DFT results

Fe3GaO6 [R3, rhombohedral] (-0.5% isotropic strain within the (0001) plane) was studied in GGA-PBE, where its net moment equals 0.50 μB/atom.
FeVO3F [Cmc21, orthorhombic] was studied in PBE+U, where its net moment equals 0.00 μB/atom.
Fe7Pt [Im-3m, cubic] was studied in DFT-LDA, where its net moment equals 2.11 μB/atom.
Within GGA-PBE, IrCo [R-3m] is found to have a net moment of 0.00 μB/atom.
Within GGA-PBEsol, RbFeBr4 [P4/mmm, tetragonal] is found to have a net moment of 0.00 μB/atom.
CaFeSi2O6 [C2/c] (spins alternating (001) planes) was studied in GGA-PBEsol, where its net moment equals 0.00 μB/atom.
LaGdCuO4 [I4mm, tetragonal] (-1.5% isotropic strain within the (001) plane) was studied in GGA-PBE, where its net moment equals 0.99 μB/atom.
westerveldite (iron monoarsenide) was studied in GGA-PBEsol (remark: not the ground state), where its net moment equals 0.24 μB/atom.
Within GGA-PBE, BaSrMgReO6 [F-43m, cubic] (-0.75% [001] uniaxial strain) is found to have a net moment of 0.10 μB/atom.
Sr2TiMnO6 [P4/mmm, tetragonal] (uniaxial [100] strain of +2%, laterally clamped) was studied in LAK (remark: not the ground state), where its net moment equals 0.30 μB/atom.
ZnMnO3 [R-3, rhombohedral] was studied in PBEsol+U, where its net moment equals 0.00 μB/atom.
In the lab, unstrained Fe0.3333Co0.3333Ni0.3333 (alloy, Fm-3m) shows a saturation moment per atom of 1.7 μB (5 K, SQUID magnetometry). Within GGA-PBE, FeCoNi [P2/m, monoclinic] (+0.8% [001] uniaxial strain) is found to have a net moment of 1.64 μB/atom.